DFT results

Within AM05, monoclinic ZrO2 (+1.5% uniaxial strain along [010]) is found to have a computed minimum vertical band gap of 3.695 eV. In experiments on unstrained ZrO2 (monoclinic, P21/c), the smallest direct gap is 5.3 eV (electron energy loss spectroscopy).